formula & symmetry & system & functional & remark & result & experimental value \\
\hline
MnPd5 & P-62m, no. 189 & - & r2SCAN meta-GGA & - & calculated band gap 0.00 eV & - \\
Cd2Sn2SbAs3 & C2, no. 5 & - & the study of doping limits (r2SCAN+rVV10, against HSE06's band edges) & - & n-type doping limit below the conduction-band bottom -0.67 eV; p-type doping limit above the valence-band top -0.06 eV; lower doping limit -0.67 eV & - \\
AgIn31S32 & Cm, no. 8 & - & r2SCAN meta-GGA & - & formation energy -0.66 eV per atom & - \\
Y8Rh5C12 & C2/m & (201) surface & r2SCAN meta-GGA & on the Y side of (201), with the saddle 0.21 eV below the gas & barrier to splitting gaseous H2 in r2SCAN 0 eV & - \\
MoS2 & P63/mmc, no. 194 & substitutional nitrogen on the sulfur site & r2SCAN+rVV10, against HSE06's band edges & relaxed again to a volume 9% larger than its try's & defect's acceptor level, above the valence-band top 0.14 eV; defect's deepest level, from the nearer band edge 0.14 eV & - \\
ZnIn2SnAs4 & I-42m & interstitial F & a hydrogen-like model (on r2SCAN+rVV10's band mass) & a hydrogen-like estimate & defect's acceptor level, above the valence-band top 0.02 eV; defect's deepest level, from the nearer band edge 0.02 eV & - \\
Cd4TeSeS2 & I-4, no. 82 & - & G0W0 with spin-orbit coupling & - & calculated band gap 1.78 eV & - \\
Nb6OsPd(213) & I4/mmm, no. 139 & - & r2SCAN meta-GGA & - & surface energy 2.55 J/m² & - \\
Mn3WO6 & R-3, no. 148 & - & r2SCAN+U & the magnetic order is undecided & largest atomic moment 4.14 μB; magnetisation 0.49 T; lead of parallel spins over the best other order -13 meV per magnetic atom & Mn3WO6 (Ni3TeO6-type, R3): ordered moment 4.4 μB (for Mn, 5 K, neutron powder diffraction) \\
Hf2Mn3Ni & R-3m & (11-23) surface & r2SCAN meta-GGA & - & surface energy 2.13 J/m² & - \\
La4SiO2 & Cmcm, no. 63 & neutral oxygen vacancy, at the O-rich extreme & r2SCAN meta-GGA & - & formation energy 6.21 eV & - \\
Ge3Te2Se & P-3m1, no. 164 & - & r2SCAN+rVV10 & - & shear modulus 49 GPa; Young's modulus 115 GPa & - \\
MnFeAl4(110) & P4/mmm, no. 123 & - & r2SCAN meta-GGA & on (110), next to Mn & barrier to splitting adsorbed H2 in r2SCAN 0.01 eV; energy of H2's fragments side by side in r2SCAN -0.43 eV & - \\
orthorhombic Bi2SiO5 & Cmc21, no. 36 & - & HSE06 hybrid DFT & - & calculated band gap 4.04 eV & - \\
Bi15ScO24 & P1 & - & r2SCANh & - & volume 17.9 Å³ per atom & - \\
SiTe3 & P21/c, no. 14 & - & r2SCAN meta-GGA & - & formation energy -0.06 eV per atom & - \\
MnGa31Sb24As8 & Cm, no. 8 & - & r2SCAN+rVV10 & - & magnetic moment 0.07 μB per atom & - \\
SrAg2Au4(110) & I4/mmm, no. 139 & sites: 1 & RPA, on RPBE's structures & - & adsorption energy of Cl in the RPA -1.31 eV & - \\
ZrNb3Al2C2 & P3m1, no. 156 & - & r2SCAN meta-GGA & - & shear modulus 116 GPa; Young's modulus 283 GPa & - \\
stannite-type Cu2HgGeTe4(001) & - & - & the study of adsorption in HSE06 (starting from r2SCAN's structures) & - & adsorption energy of H by HSE06 1.15 eV & - \\
CdGa2GeN4(101) & I-42m, no. 121 & - & r2SCAN meta-GGA & - & surface energy 2.09 J/m² & - \\
BeCdGe2P4 & I-4, no. 82 & - & G0W0 with spin-orbit coupling & - & calculated band gap 1.77 eV & - \\
La2Pd2Ge & C2/c, no. 15 & compare: mixture & RPBE against the same mixture relaxed again & - & energy in RPBE above the mixture of its competing phases 53 meV per atom & - \\
Ta3Cr8Al & P3m1 & - & r2SCAN meta-GGA & - & formation energy 0.07 eV per atom & - \\